| Formula | Symmetry | Case | Method | Remark | Result | lab value |
|---|---|---|---|---|---|---|
| NiPSe3 | C2/m | Si substituting for P, 1 in 6 | r²SCAN+rVV10 | not the ground state | calculated widest gap near the Fermi level 0.263 eV; calculated gap between filled and empty levels 0.000 eV | undoped NiPSe3 (C2/m): optical gap = 1.2 eV |
| In4Te2SeS | No. 160 | Al-on-In substitution (site 1 of 4), 1 out of 16 | vdW-DF3-opt2 | - | calculated widest gap near the Fermi level 0.228 eV; calculated gap between filled and empty levels 0.228 eV | - |
| ZnCd5S5Te | No. 8 | P-on-S substitution (site 3 of 5), 1 out of 15 | hybrid DFT (HSE06) | - | calculated widest gap near the Fermi level 1.354 eV; calculated gap between filled and empty levels 0.000 eV | - |
| AlPtCoTi | No. 160 | - | DFT (r2SCAN) | - | calculated widest gap near the Fermi level 0.225 eV; calculated gap between filled and empty levels 0.225 eV | - |
| Pt5S8Se2 | P-3m1 | - | HSE06+D3(BJ) | doubtful: it relaxed to a cell whose proportions differ from the given one's by over 8% | calculated widest gap near the Fermi level 0.329 eV; calculated gap between filled and empty levels 0.329 eV | - |
| InSc2N3 | No. 15 | - | hybrid DFT (HSE06) | - | calculated widest gap near the Fermi level 2.508 eV; calculated gap between filled and empty levels 2.508 eV | - |
| sodium hexafluorogallate | No. 148 | Pb-on-Ga substitution, 1 out of 4 | hybrid DFT (HSE06) | - | calculated widest gap near the Fermi level 3.410 eV; calculated gap between filled and empty levels 1.504 eV; net spin moment of the cell 1 μB; largest spin moment on one atom 0.383 μB | - |
| Ag2TeS2Se | No. 36 | P-on-Se substitution, 1 out of 4 | hybrid DFT (HSE06) | - | calculated widest gap near the Fermi level 1.378 eV; calculated gap between filled and empty levels 0.000 eV | - |
| ZnInBr3 | No. 1 | - | DFT (r2SCAN) | - | calculated widest gap near the Fermi level 2.969 eV; calculated gap between filled and empty levels 2.969 eV | - |
| Sn2ZrHfS8 | No. 12 | - | DFT-LDA | - | calculated widest gap near the Fermi level 0.203 eV; calculated gap between filled and empty levels 0.203 eV | - |
| rhombohedral barium bismuth oxide | - | - | hybrid DFT (HSE06) | - | calculated widest gap near the Fermi level 1.026 eV; calculated gap between filled and empty levels 1.026 eV | - |
| Al2GaInN4 | No. 12 | - | optB88-vdW | - | calculated widest gap near the Fermi level 2.007 eV; calculated gap between filled and empty levels 2.007 eV | - |
| LiB6C | No. 38 | neutral B vacancy (site 2 of 5), 64-atom simulation cell | rev-vdW-DF2 | - | calculated widest gap near the Fermi level 0.297 eV; calculated gap between filled and empty levels 0.000 eV | - |
| In7GaSe4S4 | P1 | - | mTASK | - | calculated widest gap near the Fermi level 1.972 eV; calculated gap between filled and empty levels 1.972 eV | - |
| lakargiite (calcium zirconium trioxide) | - | Sr-on-Zr substitution, 1 out of 8 | SOGGA11 | - | calculated widest gap near the Fermi level 3.481 eV; calculated gap between filled and empty levels 0.538 eV | - |
| In2BaTe4 | No. 125 | - | hybrid DFT (HSE06) | - | calculated widest gap near the Fermi level 1.640 eV; calculated gap between filled and empty levels 1.640 eV | - |
| GaBP2 | Pmc21 | - | hybrid DFT (HSE06) | - | calculated widest gap near the Fermi level 0.876 eV; calculated gap between filled and empty levels 0.876 eV | - |
| Ga8P5As3 | No. 1 | Sb-on-As substitution (site 3 of 3), 1 out of 6 | hybrid DFT (HSE06) | - | calculated widest gap near the Fermi level 1.816 eV; calculated gap between filled and empty levels 1.816 eV | - |
| trilithium niobate | No. 217 | Zn-on-Li substitution, 1 out of 12 | hybrid DFT (HSE06) | - | calculated widest gap near the Fermi level 3.328 eV; calculated gap between filled and empty levels 1.474 eV; net spin moment of the cell 1 μB; largest spin moment on one atom 0.461 μB | - |
| VY2PO8 | No. 119 | Sb-on-P substitution, 1 out of 4 | hybrid DFT (HSE06) | - | calculated widest gap near the Fermi level 4.821 eV; calculated gap between filled and empty levels 4.821 eV | - |
| Cu3Na2RbP2 | No. 166 | - | EV93 | - | calculated widest gap near the Fermi level 0.686 eV; calculated gap between filled and empty levels 0.686 eV | - |
| 3R β-CuCNS | R3m | Br substituting for S, 1 in 8 | r²SCAN+D3(BJ) | - | calculated widest gap near the Fermi level 1.224 eV; calculated gap between filled and empty levels 0.000 eV | undoped CuCNS (beta, hexagonal (rhombohedral), R3m): band gap = 3.6 eV (powder, UV-visible absorption) |
| Zr2Hf2S3Se5 | No. 6 | - | DD-RSH-CAM | - | calculated widest gap near the Fermi level 1.219 eV; calculated gap between filled and empty levels 1.219 eV | - |
| ZnSrC2N4 | No. 11 | - | rVV10 | - | calculated widest gap near the Fermi level 2.850 eV; calculated gap between filled and empty levels 2.850 eV | - |
| NbTaY6O14 | No. 12 | neutral O vacancy (site 4 of 5), 44-atom simulation cell | r²SCAN+D3(BJ) | - | calculated widest gap near the Fermi level 1.978 eV; calculated gap between filled and empty levels 0.538 eV | - |
| selenious anhydride | No. 19 | P-on-O substitution (1-fold site), 1 out of 16 | HISS | - | calculated widest gap near the Fermi level 2.823 eV; calculated gap between filled and empty levels 2.823 eV; net spin moment of the cell 1 μB; largest spin moment on one atom 0.515 μB | - |
| AlGaSb2 | No. 21 | neutral H at an interstitial site, 24-atom simulation cell | HLE17 | - | calculated widest gap near the Fermi level 0.699 eV; calculated gap between filled and empty levels 0.000 eV | - |
| Al5GaSb6 | No. 146 | neutral Sb-on-Al antisite defect (site 2 of 3), 48-atom simulation cell | r²SCAN0 | - | calculated widest gap near the Fermi level 1.425 eV; calculated gap between filled and empty levels 1.425 eV | - |
| wurtzite-derived Mg2PN3 | - | Na-on-Mg substitution, 1 out of 16 | BEEF-vdW | - | calculated widest gap near the Fermi level 3.798 eV; calculated gap between filled and empty levels 0.000 eV | undoped Mg2PN3 (Cmc21): band gap = 5.0 eV (powder, diffuse reflectance) |
| Cs3MoO3F3 | R3 | W substituting for Mo, 1 in 4 | hybrid DFT (HSE06) | - | calculated widest gap near the Fermi level 5.541 eV; calculated gap between filled and empty levels 5.541 eV | - |
| zinc orthosilicate | No. 122 | - | hybrid DFT (HSE06) | - | calculated widest gap near the Fermi level 4.728 eV; calculated gap between filled and empty levels 4.728 eV | Zn2SiO4 (willemite, R-3): band gap = 5.4 eV |
| AlGaIn2N4 | No. 111 | Pb-on-Ga substitution, 1 out of 4 | hybrid DFT (HSE06) | doubtful | calculated widest gap near the Fermi level 1.291 eV | - |